1. Mg₃CdGe₂Si₂N₈ (P1): DFT (PBE) volume 12 Å³/atom
2. BiSb3Zr4O14 (R-3m): DFT (PBE) volume 14 Å³/atom
3. Zr₅Al₂C₃ (R3̄m), -3% uniaxial strain along [11-20]: PET-OMAD-S (machine-learned potential) volume 16 Å³/atom
4. MgCdTe₂ (P4̄m2), +2.4% uniaxial strain along [001]: SevenNet-l3i5 (machine-learned potential) volume 36 Å³/atom
5. Ta₂O₅ (Pmmn), +0.75% uniaxial strain along [001]: DFT (PBEsol) volume 14 Å³/atom; vs measured: unstrained Ta2O5 (Pmmm): volume = 12.73 Å³/atom (diffraction)
6. PbSi7C8 (P3m1): SevenNet-0 (machine-learned potential) volume 11 Å³/atom
7. Li₂LaPb (Fm3̄m): DFT (PBEsol) volume 22 Å³/atom
8. In₂TeS (Ima2), -1.2% biaxial strain in the (001) plane: DFT (PBEsol) volume 27 Å³/atom
9. WMoS₂Se₂ (P6̄m2), -3% biaxial strain in the (0001) plane: DFT-LDA volume 17 Å³/atom
10. ZrTiWSi₆ (P2), +1.5% biaxial strain in the (001) plane: r2SCAN meta-GGA volume 15 Å³/atom
11. K₃Ta₂NbO₉ (P3̄m1): SevenNet-l3i5 (machine-learned potential) volume 13 Å³/atom
12. ZrPtSe4 (P2/m), at 0.5 GPa: GFN1-xTB (tight binding) (remark: doubtful: it relaxed to a cell whose proportions differ from the given one's by over 8%) volume 21 Å³/atom
13. LuS₂ (P4/nmm): r2SCAN meta-GGA volume 19 Å³/atom
14. WP (P6̄m2): DFT (PBEsol) volume 14 Å³/atom; vs measured: WP (Pnma): volume = 14.39 Å³/atom (diffraction)
15. NaFeMnO₄ (Imma): LAK volume 11 Å³/atom
16. MgB₂TiO₆ (R3̄), -0.8% biaxial strain in the (11-20) plane: SevenNet-0 (machine-learned potential) volume 9 Å³/atom